Simulation summary

cassiterite (stannic oxide)
functional: rigid-ion Morse (force field)
incompressibility: 214 GPa
experiment: bulk modulus = 203 GPa (polycrystal, 293 K, adiabatic)

ordered SnS₁.₅Se₀.₅ in Pm, No. 6
functional: vdW-DF2
formation energy from the elements: -0.47 eV atom⁻¹

InGa2AlO6 in R3, -2.25% uniaxial strain along [1-100], other dimensions held
functional: PBE+D3(BJ)
calculated lowest direct bandgap: 3.291 eV

Na2GeO3 in Cmc21
functional: PBE+D3
remark: doubtful: it includes the strain energy of another functional's geometry
formation energy from the elements: -1.82 eV atom⁻¹

CsCl-type AlPd, +1.6% strain along the [110] axis, no transverse cell relaxation
functional: r²SCAN
electronic density of states near the Fermi level (within about 0.2 eV): 0.300 states/eV per atom

AgBeP in P4/nmm
functional: PET-OMat-S (machine-learned potential)
lowest zone-center optical phonon frequency (negative if imaginary): -39.80 cm^-1

Cs₂NaScCl₆ (cesium sodium scandium chloride) in P4/mmm, No. 123, pressurized to 8 GPa
functional: LDA
V/N: 22.4 Å3/atom

Au₂SbCl in R3m, No. 160
functional: PBE
electronic density of states near the Fermi level (within about 0.2 eV): 0.294 states/eV per atom
Fermi-surface average of v_F: 6.091 10⁵ m/s

SnPbGeSi in Pmm2, No. 25, -1.5% isotropic strain within the (001) plane
functional: PET-OMAD-S (machine-learned potential)
strain energy: 2.752 meV atom⁻¹
average in-plane stress (tensile positive): -1.031 GPa

Ta₃N₅ (tritantalum pentanitride) in Cmcm, No. 63, -2.4% isotropic strain within the (001) plane
functional: LDA
effective mass of electrons: 0.34 m_0

ordered Sn₀.₅Ge₀.₂₅Si₀.₂₅ in Pmm2, No. 25, -1% isotropic strain within the (001) plane
functional: LDA
remark: without LO-TO splitting
top zone-centre optical mode: 349 cm^-1

sodium iridium oxide Na₄IrO₄ in I4/m, No. 87
functional: PET-OMAD-S (machine-learned potential)
lowest zone-center optical phonon frequency (negative if imaginary): 151.8 cm^-1

Hg2SeTe in P-4m2, -4.5% uniaxial strain along [001]
functional: MACE-MPA-0 (machine-learned potential)
remark: without LO-TO splitting
top zone-centre optical mode: 130 cm^-1

ordered Zr₀.₅Ti₀.₅Si in P2₁/m, No. 11
functional: PBEsol
cell parameter a: 5.138 Å
unit cell dimension b: 3.695 Å
cell parameter along the c axis: 6.734 Å
density: 5.074 g cm⁻³
average nearest-neighbour interatomic distance: 2.529 Å
lattice angle β of the conventional cell: 91.25 deg

lithium cobalt titanium oxide Li₂CoTiO₄ in P1̄, No. 2
functional: HSE06
magnetic moment per atom: 0.38 μB per atom

intermetallic RhCo in R3̄m, No. 166
functional: r²SCAN
magnetic moment per atom: 1.37 μB per atom

Nb₂CN in Pmm2, No. 25, +1% isotropic strain within the (100) plane
functional: PBE
remark: without LO-TO splitting
top zone-centre optical mode: 583 cm^-1

zinc-blende gallium(III) nitride, pressurized to 4.5 GPa
functional: GW (G₀W₀@LDA)
calculated lowest direct bandgap: 2.963 eV
experiment: GaN (zinc-blende, F-43m) at ambient pressure: band gap = 3.27 eV (approximate value)

Rb₂Au₂Ti₂PN₃ in Fmm2, No. 42
functional: PBEsol
harmonic average of the effective mass of holes over crystal directions: 0.540 m_0

intermetallic NiAgCu₂ in P2₁/m, No. 11, -3% isotropic strain within the (010) plane
functional: LDA+SOC
remark: doubtful
electronic density of states near the Fermi level (within about 0.2 eV): 0.438 states/eV per atom

ZrSSe, 2D form, lattice parameters set to PtSSe values
functional: WC
calculated band gap E_g: 0.28 eV

zinc-blende GaP in F-43m
functional: PET-OMAD-S+D3(BJ) (machine-learned potential)
theoretical Vickers hardness (H_v, empirical model): 6.884 GPa
polycrystalline P-wave velocity: 5.822 km s⁻¹
v_t (polycrystal): 3.265 km s⁻¹
Θ_D (elastic): 401.6 K
experiment: nanoindentation hardness = 10.9 GPa (load 0.01 N), longitudinal speed of sound = 6.33 km/s, transverse speed of sound = 3.75 km/s, Debye temperature = 456 K (zincblende)

3R-WS2 in R3m, +1% biaxial strain in the (10-10) plane
functional: GFN1-xTB (tight binding)
V/N: 17.2 Å3/atom
experiment: unstrained WS2 (R3m): volume = 17.74 Å³/atom (diffraction)

orthorhombic perovskite barium titanium oxide, +3% strain along the [010] axis, no transverse cell relaxation
functional: rigid-ion Morse (force field)
remark: doubtful
strain energy: 10.36 meV atom⁻¹
uniaxial tensile stress (negative in compression): 8.357 GPa